[GW (G0W0@PBE)] cubic BP, under biaxial strain of -4.5% in the (111) plane, other dimensions fixed: theoretical direct gap E_g,dir = 3.629 eV; vs observed: BP (F-43m): smallest direct gap = 4.25 eV (film, photo- and electroreflectance)
[HSE06] ScInAl2N4 (No. 6): theoretical direct gap E_g,dir = 3.520 eV